Calculated properties

PBEsol+D3(BJ) run on β-tin-type InSb (I-4m2) finished: calculated bandgap energy = 0.00 eV; vs measured: InSb (sphalerite, F-43m): band gap 0.17 eV (300 K, direct)
DFT-LDA run on ordered Sn₀.₅Ge₀.₅ (101̄0) (P6₃mc), hydrogen-terminated film, 7.5 Å thick finished: calculated bandgap energy = 0.70 eV
PBEsol+D3 run on Ga3 Ge4 Te4 Tl1 (Cm) finished: calculated bandgap energy = 0.00 eV
HSE06@PBE run on AgReO4 (I41/a), (001) surface, 5.7 Å film finished: calculated bandgap energy = 3.73 eV
r2SCAN meta-GGA run on Mo3NiB3 (Cmcm) finished: calculated bandgap energy = 0.00 eV
HSE06 hybrid DFT run on As1 In3 P1 Sb1 (100) (Imm2), film thickness 4.4 Å finished: calculated bandgap energy = 1.71 eV
PW91 run on Al1 As2 Cu1 Li2 (R3m) finished: calculated bandgap energy = 0.00 eV
HSE06@PBE run on Al1 Na1 O2 (010) (Pna2₁), film thickness 10.6 Å finished: calculated bandgap energy = 4.63 eV
PBE0@PBE run on Cs2 I6 Sn1 (Fm3̄m) finished: calculated bandgap energy = 1.70 eV
HSE03 run on H1 Li1 (110) (Fm3̄m), film thickness 7.0 Å finished: calculated bandgap energy = 3.68 eV
optB86b-vdW run on Bi1 Rb3 (0001) (P6₃/mmc), film thickness 5.8 Å (remark: doubtful: the gap is so narrow that the bands may be crossed or inverted) finished: calculated bandgap energy = 0.11 eV
RPBE run on ordered Cd₀.₈Hg₀.₂Te (I4̄) finished: calculated bandgap energy = 0.61 eV; vs measured: Cd0.8Hg0.2Te (alloy, F-43m): band gap 1.05 eV (300 K, optical transmission)
HSE06@PBE run on ZrO2 (Pca21), (100) surface, 13.1 Å film (remark: doubtful: the cells may differ in a second way, such as a distortion that only some of them made, so their differences needn't come from the stated change) finished: calculated bandgap energy = 5.48 eV; vs measured: ZrO2 (phase not stated): band gap 5.8 eV (gate oxide)
r2SCAN meta-GGA run on S1 Se1 Zr1 (110) (Imma), film thickness 10.7 Å finished: calculated bandgap energy = 0.87 eV; vs measured: S1 Se1 Zr1 (P-3m1): band gap 1.46 eV (single crystal, n-type, approximate)
WC run on zinc-blende AlP (F4̄3m) finished: calculated bandgap energy = 1.48 eV; vs measured: band gap 2.45 eV (300 K, indirect absorption edge)
HSE06 hybrid DFT run on PdSeS (Pca21), (100) surface, 8.7 Å film (remark: doubtful: the k-points may have missed a band edge, or a crossing of bands) finished: calculated bandgap energy = 0.27 eV; vs measured: bulk PdSeS (PdS2 type): band gap 0.65 eV
DFT (PBEsol) run on Cr1 Mo1 O12 W2 (P4) finished: calculated bandgap energy = 0.00 eV
HSEsol run on Ag1 Cu1 O1 (100) (P4₃22), film thickness 8.8 Å finished: calculated bandgap energy = 0.67 eV
HSE06@PBE run on C2 O6 Si1 (C222) finished: calculated bandgap energy = 8.80 eV
DFT (PBEsol) run on Fe2 Pd1 Pt1 (I4/mmm) finished: calculated bandgap energy = 0.00 eV
DFT (PBE) run on S2 Sn1 (001) (Fd3̄m), film thickness 5.3 Å finished: calculated bandgap energy = 1.17 eV; vs measured: bulk S2 Sn1 (P-3m1): band gap 2.2 eV (298 K, direct)
DFT-LDA run on B2 N1 P1, (112̄0)-oriented film, thickness t ≈ 7 Å (ordered-cell indices), Sb substitution at the outermost P sites finished: calculated bandgap energy = 0.37 eV
RPBE run on Ge1 Si1 W1 (100) (I4mm), film thickness 8.2 Å finished: calculated bandgap energy = 0.00 eV
HSE06@PBE run on clinopyroxene MgGeO₃ (C2/c) finished: calculated bandgap energy = 4.32 eV; vs measured: MgGeO3 (Pbca): optical gap 5.68 eV (polycrystal, 295 K, diffuse reflectance)